formula, symmetry, system, expt., functional, result
rhombohedral Bi6MoO12, R-3, (11-20)-oriented surface, -, r²SCAN, ΔE_H* (anion site) -0.08 eV
monoclinic Mg2ZnTe3, Cc, (010)-oriented surface, -, r²SCAN, ionization potential (semilocal DFT) 5.93 eV; CBM depth below vacuum (semi-local functional) 3.34 eV
As4Se3, Pnma, -, -, r²SCAN, electronic dielectric permittivity εel (r2SCAN meta-GGA) 6.48
triclinic Cs2GeO2, P-1, -, -, G0W0 with spin-orbit coupling, computed band gap Eg 3.5 eV
stibioclaudetite (SbAsO3), P21/c, -, -, r2SCAN+D4, calculated density 5.05 g/cm3; E_compound − E_competing phases -18 meV per atom
cubic Ac2InTe, Fm-3m, -, -, r²SCAN, cell volume per atom 35 Å^3/atom
Sc3RhO6, R-3, Ir on Sc's site, -, "r2SCAN, against HSE06's band edges", position of the defect's donor level below E_CBM 2.50 eV; acceptor ionisation energy (EA − EV) 2.85 eV; energy separation between the deepest defect level and the nearest band edge 1.35 eV
Zn3P2S8, P-4n2, -, band gap 3.12 eV (optical), HSE, computed min. direct gap 3.40 eV
tetragonal Hf2Al, I4/mcm, face: (0 0 1), -, r²SCAN, surface energy of the most stable (001) termination 1.95 J/m²
monoclinic PbBe15Te8S8, C2, -, -, r2SCANh, cell volume per atom 19 Å^3/atom
tetragonal HfZr4N4, I4/m, -, -, r²SCAN, ΔEf -1.8 eV/atom
monoclinic AuGe2Si21O48, C2, -, -, r²SCAN, calculated density 3.00 g/cm3; E_compound − E_competing phases 65 meV per atom; crystal binding energy relative to isolated atoms 6.15 eV/atom